First-principles data

Q: What does DFT (PBEsol) give for Ba2Se3 [Cmc21] (remark: doubtful)?
A: The static dielectric constant ε<sub>0</sub> is 29.

Q: What does N12 give for Br<sub>6</sub>GaRh [C2] (remark: doubtful: it includes the strain energy of another functional's geometry)?
A: The formation energy per atom is -0.6 eV/atom.

Task: estimate the DFT (PBEsol) result for CoSiTl [P2<sub>1</sub>/m].
Answer: mass per unit volume 9.946 g/cm3, ⟨d<sub>NN</sub>⟩ 2.431 Å, cell length a 4.579 Å, lattice parameter b 4.050 Å, lattice constant c 5.454 Å and cell angle beta (conventional cell) 105.9 °

Q: What does r2SCAN+rVV10+SOC give for Cr<sub>2</sub>Ir [Cmcm] (applied [100]–[010] shear of +1.12%)?
A: The N(E) within ~0.2 eV of E<sub>F</sub> is 1.033 states/eV per atom, the energy relative to the unstrained structure is 0.731 meV per atom and the shear component of the stress tensor is 1.683 GPa.

Q: What does rev-vdW-DF2 give for ordered Rb<sub>0.5</sub>K<sub>0.5</sub>AuSe<sub>0.5</sub>S<sub>0.5</sub> [Amm2]?
A: The theoretical E<sub>g</sub>^dir is 2.023 eV.

Q: What does PET-MAD-S 1.6 (machine-learned potential) give for La<sub>2</sub>PdSi<sub>3</sub> [Pmm2] (ε<sub>biax</sub> = +1% in the (001) plane)?
A: The cell volume per atom is 22 Å3/atom.

In experiments on GeMgN2 (Pna21), the band gap is 4.28 eV (film, optical transmittance).
Task: estimate the HSE06 hybrid DFT result for GeMgN<sub>2</sub> [R-3m] (ε<sub>biax</sub> = -1% in the (10-10) plane).
Answer: theoretical E<sub>g</sub>^dir 4.376 eV

Q: What does SevenNet-l3i5+D3(BJ) (machine-learned potential) give for AgCl<sub>2</sub>Cs<sub>2</sub>F<sub>4</sub>Tl [I4/mmm]?
A: The highest Γ-point phonon frequency of the simulation cell is 339.6 cm⁻¹.

Task: estimate the WC result for Ba2Sc2O5 [P4/mmm] (at 3 GPa).
Answer: theoretical band gap E<sub>g</sub> 1.6 eV

Q: What does PET-OMat-S (machine-learned potential) give for As<sub>2</sub>In<sub>4</sub>NP [R3m]?
A: The lowest optical phonon frequency at Γ (imaginary shown as negative) is 33.34 cm⁻¹.

In experiments on unstrained LiNbO3 (R3c), the electronic permittivity is 4.5 (single crystal, at 1060 nm, square of refractive index at 1.06 um), the refractive index is 2.2 (at 1060 nm, 298 K) and the size of the birefringence is 0.09 (single crystal, at 589 nm).
Task: estimate the DFT (PBEsol) result for trigonal LiNbO<sub>3</sub> (ε<sub>biax</sub> = -1% in the (0001) plane).
Answer: lowest optical phonon frequency at Γ (imaginary shown as negative) 152.6 cm⁻¹, mean electronic dielectric constant ε<sub>∞</sub> 5.461, long-wavelength refractive index n<sub>∞</sub> averaged over polarisation directions 2.337 and refractive index difference n<sub>e</sub> − n<sub>o</sub> -0.025

Q: What does LDA+SOC give for CuPtF6 [R-3]?
A: The N(E) within ~0.2 eV of E<sub>F</sub> is 0.683 states/eV per atom, the largest atomic spin magnetic moment is 0.618 μ_B and the largest single-atom μ<sub>orb</sub> (magnitude) is 0.068 μ_B.

Task: estimate the DFT (PBEsol) result for AlAsPTl [P3m1] (remark: without LO-TO splitting).
Answer: top zone-centre optical mode 415 cm⁻¹

Task: estimate the SevenNet-0+D3(BJ) (machine-learned potential) result for F<sub>6</sub>K<sub>2</sub>LuNa [I4/m].
Answer: cell volume per atom 16 Å3/atom

Task: estimate the DFT (PBEsol) result for Al<sub>2</sub>BaS<sub>4</sub> [Cccm].
Answer: formation energy per atom -1.5 eV/atom

Measurements on HgK2Se4Sn (tetragonal) at ambient pressure find a band gap of 2.01 eV.
Q: What does r2SCAN meta-GGA give for HgK<sub>2</sub>Se<sub>4</sub>Sn [I-42m] (under 4 GPa)?
A: The theoretical band gap E<sub>g</sub> is 1.8 eV.

Q: What does GW (G0W0@r2SCAN) give for BaMgO2 [P4/nmm]?
A: The theoretical E<sub>g</sub>^dir is 4.671 eV.

Task: estimate the DFT (PBEsol) result for ordered Ga<sub>0.625</sub>Al<sub>0.375</sub>P [R3m].
Answer: bulk elastic modulus 86 GPa

Experiment gives unstrained MgO (Fm-3m) a band gap of 7.8 eV (direct).
Q: What does r2SCAN meta-GGA give for MgO [P6<sub>3</sub>mc] (fixed ZnO cell)?
A: The theoretical E<sub>g</sub>^dir is 4.371 eV.

Q: What does HSE06 hybrid DFT give for ZrCdGa2 [P4/mmm]?
A: The formation energy per atom is -0.4 eV/atom.

Q: What does r2SCAN meta-GGA give for Sc3ZnS [Pm-3m]?
A: The mass per unit volume is 3.547 g/cm3, the ⟨d<sub>NN</sub>⟩ is 2.584 Å, the cell length a is 4.773 Å and the mean distance d<sub>avg</sub> of the 6 nearest atoms from the S site is 2.387 Å.

Experiment gives CaTe (Fm-3m) a volume of 31.93 Å³/atom (diffraction).
Task: estimate the HSE06 hybrid DFT result for rocksalt CaTe.
Answer: cell volume per atom 32 Å3/atom

Q: What does r2SCAN meta-GGA give for ordered GaP<sub>0.25</sub>As<sub>0.5</sub>Sb<sub>0.25</sub> [Pmm2]?
A: The formation energy per atom is -0.4 eV/atom.

Task: estimate the MACE-MPA-0 (machine-learned potential) result for GaLuO<sub>3</sub> [Imma].
Answer: formation energy per atom -2.8 eV/atom